## rhombohedral Co3Fe3Si2 [R3m], -3% (0001) biaxial strain
DFT-PBEsol results
net magnetization: 1.3 μ_B/atom
expt.: unstrained Fe1.5Co1.5Si (alloy, Fm-3m): saturation moment per atom = 1.405 μB (1.8 K, SQUID magnetometry)

## InScO3 [C2/m]
DFT-PBEsol results
volume per atom: 13 Å^3/atom

## trigonal Al2GaN3 [P3m1], -3% (0001) biaxial strain
DFT-PBE results
directionally averaged hole effective mass (harmonic mean): 0.691 m_0
strain energy per atom: 28.92 meV atom⁻¹
mean in-plane normal stress in the tension-positive convention: -14.59 GPa

## tetragonal Sn3HfO8 [P-42m], at p = 2 GPa
DFT-r2SCAN results
(V − V0)/V0: -1.139 %

## Pb2TiNbO6 [P4/mmm]
DFT-r2SCAN results
mean density of states in a window of roughly ±0.2 eV centred on EF: 0.267 states/eV per atom

## BaO [P4/nmm]
PBE+D3(BJ) results
volume per atom: 20 Å^3/atom

## trigonal WTiS3Te [P3m1]
DFT-PBE results
net magnetization: 0.1 μ_B/atom

## ZnSnF6 [Pm]
r2SCAN+D3(BJ)-ATM results
remark: doubtful: it includes the strain energy of another functional's geometry
enthalpy of formation: -2.5 eV atom⁻¹

## orthorhombic WTiO5 [Pmm2], uniaxial ε_[010] = +1.6%, ε⊥ = 0
DFT-r2SCAN results
strain energy per atom: 2.490 meV atom⁻¹
σ_uniaxial (tensile > 0): 4.200 GPa

## monoclinic ordered InP0.75As0.125Sb0.125 [Cm], shear strain of +3.38% between the [001] and [010] directions
PET-MAD-S 1.6 (machine-learned potential) results
strain energy per atom: 3.132 meV atom⁻¹
σ_shear: 1.072 GPa

## tetragonal TiSnBa2O6 [P4/mmm], +0.5% (110) biaxial strain
DFT-PBE results
remark: doubtful
directionally averaged hole effective mass (harmonic mean): 1.093 m_0

## Li3Ag3Sn2 [R3m], -1% uniaxial strain along [1-100]
CHGNet 0.3.0 (machine-learned potential) results
volume per atom: 19 Å^3/atom

## B2 MgRh
DFT-PBE results
crystallographic density Dx: 6.950 g/cm³
avg. NN distance rNN: 2.703 Å
a-axis lattice constant: 3.121 Å
⟨d⟩ from the Mg site to its 8 NNs: 2.703 Å
expt.: a = 3.099 Å (CsCl type, 298 K)

## Ti3VC2N2 [Cm], -1.2% biaxial strain in the (001) plane
GFN1-xTB (tight binding) results
strain energy per atom: 3.350 meV atom⁻¹
mean in-plane normal stress in the tension-positive convention: -5.572 GPa

## cubic FeCs3F6 [Fm-3m]
SevenNet-0 (machine-learned potential) results
lowest Γ-point phonon frequency excluding acoustic modes (imaginary reported as negative): -60.81 1/cm

## monoclinic ordered Hf0.25Zr0.75O2 [C2/m], at p = 16 GPa
DFT-r2SCAN results
volume per atom: 10 Å^3/atom

## cubic ordered Mg0.5Zn0.5 [Pm-3m], keeping the AgZn lattice
DFT-r2SCAN results
avg. NN distance rNN: 2.724 Å
⟨d⟩ from the Mg site to its 8 NNs: 2.724 Å

## monoclinic PbZrSr2O6 [C2/m]
SevenNet-0 (machine-learned potential) results
remark: without LO-TO splitting
highest Γ-point phonon frequency: 681 1/cm

## orthorhombic NiTlRbO2 [Cccm]
PBE+U results
a-axis lattice constant: 10.02 Å
lattice parameter b: 11.39 Å
unit-cell parameter c: 6.802 Å

## hcp palladium [P6_3/mmc]
BLYP results
volume per atom: 16 Å^3/atom
expt.: Pd (Fm-3m): volume = 14.71 Å³/atom (diffraction)

## TiSiC2 [P3m1]
DFT-PBE results
enthalpy of formation: -0.2 eV atom⁻¹

## RuCo3Si8 [R-3m]
DFT-PBE results
mean density of states in a window of roughly ±0.4 eV centred on EF: 0.365 states/eV per atom

## trigonal NiCo3Fe2 [P3m1], +3% biaxial (11-20) strain at constant perpendicular cell length
DFT (LDA) results
mean density of states in a window of roughly ±0.2 eV centred on EF: 1.206 states/eV per atom
spin polarization near the Fermi level: -70.26 %
largest single-site spin moment (m_max): 2.584 μ_B

## SnGeO4 [Cmmm], +1.5% uniaxial strain along [001]
DFT-PBEsol results
strain energy per atom: 2.382 meV atom⁻¹
σ_uniaxial (tensile > 0): 4.819 GPa